crystal & space group & case & theory & remark & result & experiment \\
\hline
GaAlNSb & P-4m2 & - & vdW-DF3-opt1 & - & density of states within about 0.2 eV of the Fermi energy 0.343 states/eV per atom & - \\
CdIn2SiN4 & I-42m & - & GGA-PBEsol & - & calculated bandgap energy 0.4 eV & - \\
hexagonal ZnSe & - & under uniaxial strain of +1% in the [1-100] direction & PBEsol on HSE06 bands + spin-orbit coupling & - & directionally averaged electron mobility at 300 K 726.3 cm²/(V s); electron mobility along the stress direction at 300 K 715.0 cm²/(V s); electron mobility μ_e at 300 K averaged over directions normal to the stress axis 731.9 cm²/(V s); one-third of the trace of the hole mobility tensor at 300 K 63.90 cm²/(V s); hole mobility parallel to the applied stress at 300 K 51.26 cm²/(V s); μ_p (⊥ stress, avg., 300 K) 70.23 cm²/(V s) & unstrained ZnSe (F-43m): hole mobility = 28 cm²/(V s) (298 K); unstrained ZnSe (phase not stated): electron mobility = 530 cm²/(V s) (300 K, zincblende and wurtzite not distinguished) \\
Cu2ZnGeTe4 & I-4 & -0.5% biaxial strain in the (110) plane & r²SCAN & without LO-TO splitting & highest phonon wavenumber at q = 0 (without LO–TO splitting) 216 cm⁻¹ & - \\
CaYIrRh3 & R3m & +3.6% shear strain between [0001] and [1-100] & r²SCAN & - & lowest optical-branch frequency at the BZ center (negative for an imaginary mode) 84.90 cm⁻¹ & - \\
Ba6GeO8 & Fm-3m & - & GGA-PBEsol & doubtful & mean clamped-ion dielectric constant 4.177; static refractive index n(0) averaged over directions 2.044 & - \\
W3Mo5 intermetallic & P-4m2 & in the Ta3Mo5 lattice & MS0 & doubtful: the average over energy may be far from the value at the Fermi level itself, and can even change the other way & density of states within about 0.2 eV of the Fermi energy 0.520 states/eV per atom & - \\
Ca2CdO3 (calcium cadmium oxide) & P-3m1 & - & GGA-PBEsol & without LO-TO splitting & highest phonon wavenumber at q = 0 (without LO–TO splitting) 490 cm⁻¹ & - \\
HfSi2GeO8 & Cmm2 & - & MACE-MPA-0 (machine-learned potential) & - & bulk modulus B 241 GPa & - \\
cubic KTaO3 & - & under uniaxial strain of +1.2% in the [001] direction & MGGAC & - & calculated E_g (direct) 3.370 eV & unstrained KTaO3 (Pm-3m): smallest direct gap = 4.15 eV (295 K, spectroscopic ellipsometry) \\
Ta5Mo2 intermetallic & R-3m & - & vdW-DF2 & - & V/N 18 Å^3/atom & - \\
TeCl & C2/m & - & r2SCAN+D3(BJ) & - & maximum zone-centre phonon frequency ω_max of the modelled cell 302.7 cm⁻¹ & - \\
LaPdSi & I41md & +2.25% uniaxial strain along [110] & r²SCAN & - & V/N 23 Å^3/atom & - \\
AgHTe & P2_1/m & - & r²SCAN & - & lowest optical-branch frequency at the BZ center (negative for an imaginary mode) 43.96 cm⁻¹ & - \\
CsLiCdS2 & P3m1 & - & GGA-PBEsol & - & electron effective mass 0.22 m₀ & - \\
Lu2AgC & R-3m & - & MACE-MPA-0 (machine-learned potential) & - & Hill shear modulus 36.14 GPa; Hill-averaged Young's modulus 93.66 GPa; elastic stiffness c11 151.9 GPa; elastic stiffness c12 62.41 GPa; elastic stiffness c13 49.20 GPa; elastic stiffness c33 90.34 GPa & - \\